monoclinic C1 N5 Nb1 Ta4 W1 [#6] (uniaxial [010] strain of +0.75%) was studied in BLYP, where its DOS within ~0.4 eV of E_F equals 0.153 states/eV per atom.
Within MS2, a sheet of Se2 Sn1 Te2 Zr1 (ε_biax = +1.2% in plane) is found to have a WF of 5.70 eV.
monoclinic Nb1 O5 Ta1 [#10] (under +1.5% shear between [001] and [010]) was studied in AM05, where its calculated smallest valence-to-conduction band gap at the same k-point equals 1.792 eV.
tetragonal La1 Nb1 O8 Si2 [#119] was studied in DFT (r2SCAN) (remark: doubtful: it includes the strain energy of another functional's geometry), where its enthalpy of formation equals -3.03 eV per atom.
Within DFT-LDA, hexagonal Ag1 Co3 [#187] (remark: doubtful: it includes the strain energy of another functional's geometry) is found to have an enthalpy of formation of 0.27 eV per atom.
Within DFT (PBE), hexagonal Ga2 In1 Sb3 [#186] is found to have a calculated electronic band gap of 0.00 eV.
Within DFT (PBEsol), rhombohedral Ge1 Si2 Sn2 [#160] (+2% biaxial strain parallel to (0001), zero out-of-plane strain) is found to have an average nearest-neighbor distance ⟨d_NN⟩ of 2.563 Å, a minimum first-shell coordination distance d_min of Ge of 2.406 Å and a longest center-to-vertex distance in the Ge coordination polyhedron of 2.675 Å.
monoclinic Ge3 Ni2 Si1 Zr2 [#6] was studied in DFT-LDA, where its cell parameter a equals 5.338 Å, its b lattice parameter equals 3.850 Å, its unit-cell edge length c equals 5.831 Å, its calculated density equals 7.579 g cm⁻³, its average nearest-neighbor distance ⟨d_NN⟩ equals 2.448 Å and its interaxial angle β in the conventional cell equals 93.88 degrees.
hexagonal Re1 S4 Ta1 [#187] (using the TaReSe4 cell parameters) was studied in PW91, where its DOS within ~0.2 eV of E_F equals 0.652 states/eV per atom.
B2NP [Cm] was studied in DFT (PBE), where its hole eff. mass (directional harmonic avg.) equals 0.405 m_0.
Within DFT (PBE), orthorhombic Hf2 O6 Pb1 Sr1 [#38] (using the BaSrHf2O6 cell parameters) is found to have an average nearest-neighbor distance ⟨d_NN⟩ of 2.151 Å and a ⟨d⟩ from the Pb site to its 12 NNs of 2.998 Å.
monoclinic Al3 Co2 Cu1 [#12] ((001) biaxial strain, ε = -3.6%) was studied in EAM (force field) (remark: doubtful: it relaxed to a cell whose proportions differ from the given one's by over 8%), where its elastic strain energy equals 17.94 meV atom⁻¹ and its mean in-plane stress (negative in compression) equals -5.585 GPa.
Within DFT (PBE), KNbO3 [R-3] (remark: doubtful: it includes the strain energy of another functional's geometry) is found to have a relative energy E_rel (reference: R3m structure) of -1.55 meV atom⁻¹.
Within PET-OMat-S (machine-learned potential), monoclinic O8 Si3 Sn1 [#12] ((010) biaxial strain, ε = -3%) is found to have an elastic strain energy of 22.47 meV atom⁻¹ and a mean in-plane stress (negative in compression) of -14.06 GPa.
hexagonal C8 Cr7 Ru6 [#175] was studied in DFT (PBE), where its enthalpy of formation equals 0.34 eV per atom.
rhombohedral In1 N2 Sc1 [#166] was studied in vdW-DF-cx, where its calculated smallest valence-to-conduction band gap at the same k-point equals 2.326 eV.
AlTaO4 [C2/m] was studied in PBE0@PBE, where its calculated smallest valence-to-conduction band gap at the same k-point equals 7.032 eV.
cubic Cu1 Ga5 Se8 [#216] was studied in DFT (r2SCAN) (remark: without LO-TO splitting), where its highest Γ-point phonon frequency equals 249 1/cm.
Within DFT (PBE), orthorhombic Cu2 Mg1 O3 [#36] is found to have a DOS within ~0.4 eV of E_F of 0.802 states/eV per atom, a spin polarization near the Fermi level of -46.59 % and a maximum local spin moment of 0.577 μ_B. In the lab, Cu2 Mg1 O3 (Pmmn) shows an ordered moment of 0.32 μB (for Cu, very low temperature).
Within PET-OMat-S (machine-learned potential), monoclinic Ge3 S1 Se4 Sn2 [#8] is found to have a minimum optical phonon frequency ω_min at the Γ point (imaginary modes negative) of -106.0 1/cm.
zinc-blende AlP [F-43m] (+1.6% uniaxial strain along [110]) was studied in PET-OMAD-S (machine-learned potential), where its elastic strain energy equals 1.737 meV atom⁻¹ and its stress along the uniaxial loading direction (positive for tension) equals 1.746 GPa.
L10 AuCu [P4/mmm] (at 6 GPa) was studied in DFT-LDA, where its (ρλ)_ab equals 7.976 10⁻¹⁶ Ω m² and its (ρλ)_c equals 8.942 10⁻¹⁶ Ω m².
Within DFT (r2SCAN), NaCl-type GdN (at a pressure of 12 GPa) is found to have an average volume per atom of 14.4 Å³/atom. Measurements on GdN (Fm-3m) at ambient pressure find a volume of 15.62 Å³/atom (diffraction).
orthorhombic Fe1 Mn1 Ni1 Pt1 [#25] ((001) biaxial strain, ε = -1.5%) was studied in DFT-LDA, where its net magnetization equals 0.00 μB/atom.